{"compound": "CdZnTe2 (11-20) surface", "space_group": "P3m1", "system": "13.3-Å-thick slab", "method": "PBE0@PBE", "calculated minimum direct band gap [eV]": 2.856}
{"compound": "TaMoN2", "space_group": "P63/mmc", "method": "PBE", "remark": "without LO-TO splitting", "highest phonon wavenumber at q = 0 (without LO–TO splitting) [cm⁻¹]": 614}
{"compound": "rock-salt RbBr", "space_group": "Fm-3m", "system": "neutral H interstitial, 32-atom cell", "method": "HSE06", "calculated widest band gap in the vicinity of the Fermi level [eV]": 3.765, "calculated gap between the highest occupied and lowest unoccupied levels [eV]": 3.765, "total magnetization of the cell [μB]": 1, "largest local magnetic moment (spin contribution) [μB]": 0.356, "lab value": "undoped RbBr (rocksalt, Fm-3m): band gap 7.4 eV"}
{"compound": "GeSi5 (11-20) surface", "space_group": "P3m1", "system": "hydrogen-terminated film, 5.9 Å thick", "method": "optB88-vdW", "ionization energy [eV]": 5.0}
{"compound": "HfTiS4", "space_group": "P2/m", "method": "r2SCAN", "calculated bandgap [eV]": 0.5}
{"compound": "ScAu3 (0001) surface", "space_group": "P63/mmc", "system": "9.6-Å-thick slab", "method": "r2SCAN", "WF [eV]": 4.4}
{"compound": "MoSSe", "space_group": "C2/m", "method": "rev-vdW-DF2", "calculated bandgap [eV]": 0.7, "lab value": "MoSSe (Janus 1H monolayer, P3m1): optical gap 1.75 eV (monolayer, 77 K, photoluminescence)"}
{"compound": "orthorhombic CrB", "system": "P-on-B substitution, substitution level 1/12", "method": "PBEsol", "a-axis lattice constant [Å]": 2.917, "b lattice parameter [Å]": 7.811, "c [Å]": 2.954, "⟨d⟩ from the doped site to its 2 NNs [Å]": 1.963, "volumetric strain based on volume per atom [%]": 3.357}